CeMoO4Cl (space group Pc, no. 7)
functional: MS2
lattice parameter a: 9.569 Å
lattice constant b: 5.838 Å
lattice parameter c: 7.866 Å
beta: 90.05 degrees

manganese metasilicate clinopyroxene
functional: BEEF-vdW
lattice parameter a: 9.667 Å
lattice constant b: 9.524 Å
lattice parameter c: 5.404 Å
beta: 101.06 degrees

cesium silver indium chloride double perovskite (space group Fm-3m, no. 225)
functional: RPBE
lattice parameter a: 10.987 Å
expt.: a = 10.47 Å (cubic double perovskite (elpasolite), 300 K, powder XRD)

chalcopyrite AGSe
functional: BEEF-vdW
lattice parameter a: 6.144 Å
lattice parameter c: 11.247 Å
expt.: a = 5.985, c = 10.9 Å (chalcopyrite, 298 K)

defect chalcopyrite zinc gallium selenide
functional: vdW-DF2
lattice parameter a: 5.772 Å
lattice parameter c: 11.384 Å
expt.: a = 5.49, c = 10.9 Å

ErSi2 (space group P6/mmm)
functional: r2SCAN+D3
lattice parameter a: 4.034 Å
lattice parameter c: 3.866 Å
expt.: a = 3.79, c = 4.085 Å (AlB2 type)

vacancy-ordered double perovskite cesium tellurium bromide (space group Fm-3m, no. 225)
functional: r2SCAN-L
lattice parameter a: 11.015 Å
expt.: a = 10.888 Å (diffraction)

lanthanum phosphate (space group P2_1/c, no. 14)
functional: PBE
lattice parameter a: 6.543 Å
lattice constant b: 7.161 Å
lattice parameter c: 8.337 Å
beta: 125.89 degrees
expt.: a = 6.839, b = 7.075, c = 6.508 Å (monazite, P21/n setting, powder XRD, on the paper's own axes)

dhcp lanthanum
functional: revPBE
lattice parameter a: 3.813 Å
lattice parameter c: 12.244 Å
expt.: a = 3.774, c = 12.17 Å (four-layer hexagonal close-packed cell)

KEuPSe4 (space group P2_1/m, no. 11)
functional: optB88-vdW
lattice parameter a: 6.864 Å
lattice constant b: 6.919 Å
lattice parameter c: 8.941 Å
beta: 107.77 degrees
expt.: a = 6.847, b = 6.952, c = 9.044 Å (crystal structure refinement, on the paper's own axes)

stibnite Sb2S3 (space group Pnma)
functional: PBE
lattice parameter a: 12.226 Å
lattice constant b: 3.873 Å
lattice parameter c: 11.242 Å
expt.: a = 11.314, b = 3.837, c = 11.234 Å (X-ray diffraction, on the paper's own axes)

Sc5Ga3 (space group P6_3/mcm, no. 193)
functional: revTPSS
lattice parameter a: 8.047 Å
lattice parameter c: 5.871 Å
expt.: a = 8.067, c = 6.036 Å (Si3Mn5 type)

B1 strontium sulfide
functional: PBE+D3
lattice parameter a: 5.984 Å
expt.: a = 6.02 Å (298 K)

Na2Ti2Sb2O (space group I4/mmm, no. 139)
functional: BLYP
lattice parameter a: 4.212 Å
lattice parameter c: 16.999 Å
expt.: a = 4.16, c = 16.558 Å (anti-K2NiF4 type, 150 K, powder neutron diffraction)

alpha-Bi2O2(SeO3)
functional: B3LYP
lattice parameter a: 11.881 Å
lattice constant b: 16.813 Å
lattice parameter c: 5.567 Å
expt.: a = 11.425, b = 16.244, c = 5.487 Å (293 K, diffraction, on the paper's own axes)

Ba2Cu3O4Cl2 (space group I4/mmm, no. 139)
functional: rVV10
lattice parameter a: 5.583 Å
lattice parameter c: 13.862 Å
expt.: a = 5.514, c = 13.824 Å (polycrystal, 298 K, XRD Rietveld refinement)